With PW91, we obtain for D03 Fe$_{3}$Ge (remark: doubtful) an average DOS within approximately ±0.2 eV of the Fermi level of 0.766 states/eV per atom. Calculations on VNb$_{4}$N$_{5}$ (I4/mmm) with r²SCAN+D3(BJ)-ATM (remark: doubtful: it includes the strain energy of another functional's geometry) yield a formation energy of -1.19 eV/atom. Calculations on AlGa$_{2}$As$_{3}$ (P-4m2) (+4.5% isotropic strain within the (110) plane) with PBE+D3(BJ) (remark: doubtful: the gap is so narrow that the bands may be inverted) yield a hole effective mass (harmonic mean over directions) of 0.048 m₀. In experiments on unstrained Co (P63/mmc), the saturation moment per atom is 1.7 μB (0 K). Calculations on hcp cobalt (-1% uniaxial strain parallel to [0001]) with PBEsol yield a net magnetization of 1.56 μB per atom. Calculations on RuGa3 (P42/mnm) with vdW-DF-cx yield a m$_{e}$* of 0.65 m₀. With PET-MAD-S 1.6 (machine-learned potential), we obtain for YSc$_{5}$N$_{6}$ (P2/m) a K$_{0}$ of 183 GPa. With PBEsol, we obtain for ordered W$_{0.5}$Mo$_{0.5}$SiC$_{2}$ (P3m1) (P3m1 atomic arrangement with 20% mixed pairs) a calculated E$_{g}$ of 0.00 eV. With PBE, we obtain for Gd$_{3}$LaO$_{6}$ (P3m1) an a of 3.795 angstrom, a c-axis length of 12.03 angstrom, a crystal density of 7.821 g/cm^3 and an average nearest-neighbor distance ⟨d$_{NN}$⟩ of 2.352 angstrom. As measured, unstrained LaAs (Fm-3m) has a volume of 28.72 Å³/atom (diffraction). With CHGNet 0.3.0 (machine-learned potential), we obtain for rock-salt LaAs (Fm-3m) (-2.4% biaxial strain in the (001) plane) a mean atomic volume of 28.5 A^3/atom. With PBE, we obtain for AlInN2 (P3m1) a mean atomic volume of 13.2 A^3/atom. Calculations on SnGeSe4 (P21/c) with PET-OMat-S (machine-learned potential) yield a G$_{VRH}$ of 9.21 GPa, a Hill-averaged Young's modulus of 25.41 GPa, a Hill-averaged Poisson ratio of 0.380, a longitudinal acoustic velocity (polycrystalline average) of 3.064 km s⁻¹, an isotropic aggregate V$_{S}$ of 1.347 km s⁻¹ and a Debye temperature (elastic) of 149.7 K. Experimentally, Ni (Fm-3m) has a Debye temperature of 450 K (calorimetric, low-temperature limit). Calculations on fcc nickel with LDA yield a Debye temperature (elastic) of 527.4 K. Calculations on Co3Ni3Cd2N2 (P-4m2) with PET-OMat-S (machine-learned potential) (remark: without LO-TO splitting) yield a highest optical phonon frequency at Γ of 576 cm-1. With r²SCAN, we obtain for HfTaCN (P3m1) an average DOS within approximately ±0.2 eV of the Fermi level of 0.618 states/eV per atom and an average Fermi velocity of 3.221 10⁵ m/s. Calculations on Al$_{2}$In$_{5}$PAs$_{6}$ (Imm2) (-1.5% isotropic strain within the (001) plane) with PBE yield a calculated E$_{g}$ of 0.32 eV. When ZnCO3 (R-3c) is measured, the highest zone-centre phonon is 1408 cm⁻¹ (powder, Raman). With PBEsol, we obtain for smithsonite (zinc carbonate) (remark: without LO-TO splitting) a highest optical phonon frequency at Γ of 1405 cm-1. With MACE-MPA-0 (machine-learned potential), we obtain for TiCrCN (Cm) (+2.4% isotropic strain within the (001) plane) a strain energy of 12.04 meV atom⁻¹ and an average in-plane stress (tensile positive) of 9.157 GPa. With PBE, we obtain for MnOsPtGa (F-43m) (remark: not the ground state) a net magnetization of 1.00 μB per atom. With r²SCAN, we obtain for Ni$_{3}$RuGe$_{4}$ (Pm) (+1.2% uniaxial strain parallel to [001]) an average DOS within approximately ±0.2 eV of the Fermi level of 0.250 states/eV per atom. With PBEsol, we obtain for LaKSiS$_{4}$ (P2$_{1}$/m) (-1% uniaxial strain parallel to [100]) a m$_{e}$* of 1.35 m₀. With r²SCAN, we obtain for B$_{2}$NSb (Cmm2) (remark: doubtful: it includes the strain energy of another functional's geometry) a formation energy of 0.61 eV/atom. Calculations on NiMn (Amm2) (+3% strain along the [010] axis, no transverse cell relaxation) with LDA (remark: doubtful: the average over energy may be far from the value at the Fermi level itself, and can even change the other way) yield an average DOS within approximately ±0.4 eV of the Fermi level of 1.153 states/eV per atom. With PBE, we obtain for a sheet of BiSbTe$_{3}$ an a of 4.367 angstrom, a lattice constant b of 7.587 angstrom, an average nearest-neighbor distance ⟨d$_{NN}$⟩ of 3.065 angstrom and a distance between the outermost atomic planes of 7.530 angstrom. With rVV10, we obtain for ordered Hg$_{0.5}$Zn$_{0.5}$SnO$_{2}$ (P4/nmm) an average DOS within approximately ±0.4 eV of the Fermi level of 0.201 states/eV per atom. With SevenNet-l3i5 (machine-learned potential), we obtain for TaRuBa$_{2}$O$_{6}$ (Fm-3m) a min. optical phonon freq. at Γ (imag. as negative) of 109.5 cm-1. With PBEsol, we obtain for SnPtAlLi (F-43m) (in the unit cell of LiMgPtSn) a C$_{44}$ of 23.70 GPa, a Hill-averaged Poisson ratio of 0.412, a longitudinal acoustic velocity (polycrystalline average) of 3.648 km s⁻¹, an isotropic aggregate V$_{S}$ of 1.409 km s⁻¹ and a Debye temperature (elastic) of 186.9 K. With Stillinger-Weber (force field), we obtain for ZnCd$_{2}$Se$_{3}$ (I-4m2) a G$_{VRH}$ of 29.92 GPa, a Hill-averaged Young's modulus of 76.48 GPa, a C$_{11}$ of 106.3 GPa, a C$_{12}$ of 29.70 GPa, a C$_{13}$ of 39.42 GPa and a C$_{33}$ of 87.50 GPa. Calculations on Li2GeS3 (Cc) with PBEsol yield a formation energy of -0.92 eV/atom. Calculations on ordered Sn$_{0.25}$Ge$_{0.75}$Se (Pm) with PBE yield a hole effective mass (harmonic mean over directions) of 0.357 m₀. As measured, unstrained H2CdO2 (Cm) has a volume of 9.85 Å³/atom (diffraction). Calculations on H2CdO2 (P-3m1) (-0.8% biaxial strain in the (0001) plane) with LDA yield a mean atomic volume of 8.8 A^3/atom. Calculations on CaCd2ZnO4 (Pm) with HSE06@PBE yield a calculated direct gap E$_{g}$,dir of 2.006 eV. Calculations on AuK$_{2}$As (Cmcm) (+1% isotropic strain within the (001) plane) with PBE (remark: doubtful) yield a hole effective mass (harmonic mean over directions) of 1.483 m₀.